alpha-ZrNCl (Pmmn) was studied in HSE06+D3, where its calculated direct gap Eg^dir equals 2.94 eV, its theoretical density equals 4.11 g/cm^3 and its energy relative to competing phases equals 72 meV/atom. Experimentally, ZrNCl (R-3m) has a smallest direct gap of 3.4 eV (at an unstated temperature, by optical absorption).
Li2MgN4Ti2 (R-3m) was studied in r²SCAN, where its calculated direct gap Eg^dir equals 1.76 eV.
Within HSE, Ga4S12Tl2Zn3 (I-4) is found to have a calculated direct gap Eg^dir of 2.46 eV.
Rb2GeTeO6 (R3) was studied in HSE, where its calculated direct gap Eg^dir equals 4.76 eV.